{"formula": "hafnium titanate", "sg": "P2_12_12, #18", "experimental value": "HfTiO4 (orthorhombic alpha-PbO2 type, disordered, Pbcn): formation enthalpy -2034 kJ/mol, or -3.513 eV/atom (powder, 298 K, oxide-melt solution calorimetry with tabulated oxide enthalpies)", "xc": "PBEsol", "formation energy [eV per atom]": -3.4}
{"formula": "marcasite-type ruthenium diarsenide", "sg": "Pnnm, #58", "case": "+1.5% axial strain along [010] at fixed cross-section", "xc": "PBE", "electron effective mass [electron masses]": 0.75}
{"formula": "tungsten molybdenum sulfide (W2MoS9)", "sg": "Cmmm, #65", "xc": "PET-MAD-S 1.6 (machine-learned potential)", "volume [Å³ per atom]": 27}
{"formula": "Fe-Co-Pt-Ni compound FeCoPtNi", "sg": "Pmmm, #47", "xc": "RPBE", "density of states within about 0.2 eV of the Fermi level [states/eV per atom]": 0.761, "mean Fermi velocity [10⁵ m/s]": 3.533, "spin polarisation near the Fermi level [%]": -57.30, "largest spin moment on one atom [μB]": 3.032}
{"formula": "SSeSn2", "case": "sheet", "xc": "HSE03", "remark": "doubtful: the k-points may have missed a band edge, or a crossing of bands", "electron affinity [eV]": 3.2}
{"formula": "hafnium titanium nitride (HfTiN)", "sg": "Cmmm, #65", "xc": "PET-OMat-S (machine-learned potential)", "volume [Å³ per atom]": 14}
{"formula": "Ba-Zn-Sn compound BaZn2Sn2", "sg": "P4/nmm, #129", "case": "+1% isotropic strain within the (001) plane", "experimental value": "unstrained BaZn2Sn2 (CaBe2Ge2 type, P4/nmm): a = 4.69, c = 11.33 Å (X-ray diffraction), density 6.63 g/cm³ (measured density)", "xc": "PBEsol", "lattice constant a [Å]": 4.781, "lattice constant c [Å]": 10.99, "density [g/cm³]": 6.686, "mean distance to the nearest neighbour [Å]": 2.885, "shortest distance from Zn to its first shell of neighbours [Å]": 2.651, "longest distance from Zn to its first shell of neighbours [Å]": 2.802}
{"formula": "Au2CuSn3", "sg": "P-3m1", "xc": "SevenNet-l3i5 (machine-learned potential)", "formation energy [eV per atom]": -0.1}